How well do first-principles methods describe Na2WO4 (Fd-3m)?

Static dielectric constant. Calculations give 6.09 with PBE0, 6.089 with DFT (PBEsol), 5.66 with DFT-LDA, 5.64 with r2SCAN meta-GGA, 6.51 with PBE+U, 7.08 with revPBE, 5.89 with HSEsol, 6.22 with B3LYP, 6.42 with DFT (PBE), 6.63 with BLYP, 5.52 with HSE06+D3, 6.1 with HSE06 hybrid DFT, 7.15 with RPBE and 5.54 with r2SCAN+D4. Experiment gives 5.7 (ceramic, microwave frequency, cold sintered, optimised sintering and heat treatment), 5.6 (ceramic, microwave frequency) and 5.8 (ceramic, microwave frequency, cold sintered, over 92% dense).

Highest zone-center phonon (calculated without LO-TO splitting). Calculations give 959 cm⁻¹ with r2SCANh, 923.6 cm⁻¹ with DFT (PBEsol), 873.6 cm⁻¹ with SevenNet-l3i5 (machine-learned potential) and 942 cm⁻¹ with r2SCAN meta-GGA. Experiment gives 925 cm⁻¹ (cubic spinel, powder, 300 K, Raman spectroscopy) and 930 cm⁻¹ (cubic spinel, ceramic, Raman spectroscopy).

Lattice constant a. Calculations give 9.141 Å with rev-vdW-DF2, 9.132 Å with optB86b-vdW, 9.194 Å with AM05, 8.931 Å with DFT-LDA, 9.251 Å with PBE+U, 9.148 Å with HSE06 hybrid DFT, 9.422 Å with RPBE, 9.149 Å with revPBE+D3, 9.143 Å with PBE0, 9.168 Å with revTPSS, 9.132 Å with optB88-vdW, 9.089 Å with r2SCAN meta-GGA, 9.12 Å with DFT (PBEsol) and 9.247 Å with DFT (PBE). Measurements give 9.13 Å (298 K, time-of-flight neutron powder diffraction).

Formation energy. Calculations give -2.215 eV/atom with vdW-DF-cx, -2.333 eV/atom with rVV10, -2.173 eV/atom with DFT (PBEsol), -2.172 eV/atom with PBE0, -2.378 eV/atom with DFT-LDA, -2.359 eV/atom with r2SCAN+D3, -2.162 eV/atom with HSE06 hybrid DFT, -2.349 eV/atom with SCAN, -2.255 eV/atom with PBE+U, -2.075 eV/atom with revPBE, -2.182 eV/atom with HSEsol, -2.227 eV/atom with BEEF-vdW, -2.339 eV/atom with r2SCAN meta-GGA and -2.169 eV/atom with DFT (PBE). Measurements give -1545 kJ/mol, or -2.287 eV/atom (formation enthalpy, reaction calorimetry), -370.2 kcal/mol, or -2.293 eV/atom (formation enthalpy, 298 K) and -1547 kJ/mol, or -2.291 eV/atom (formation enthalpy).

Volume. Calculations give 13.65 Å³/atom with PBE0, 13.6 Å³/atom with optB88-vdW, 13.56 Å³/atom with PBE+D3, 13.36 Å³/atom with PET-OMATPES (a learned potential that was trained on r2SCAN), at its own relaxed structure and not DFT's, 13.64 Å³/atom with rev-vdW-DF2, 12.72 Å³/atom with DFT-LDA, 14.94 Å³/atom with RPBE, 13.68 Å³/atom with revPBE+D3, 13.41 Å³/atom with r2SCAN meta-GGA, 14.09 Å³/atom with DFT (PBE), 13.55 Å³/atom with DFT (PBEsol), 13.67 Å³/atom with HSE06 hybrid DFT, 13.4 Å³/atom with MS2 and 13.26 Å³/atom with LAK. Experiment gives 13.59 Å³/atom (298 K, diffraction).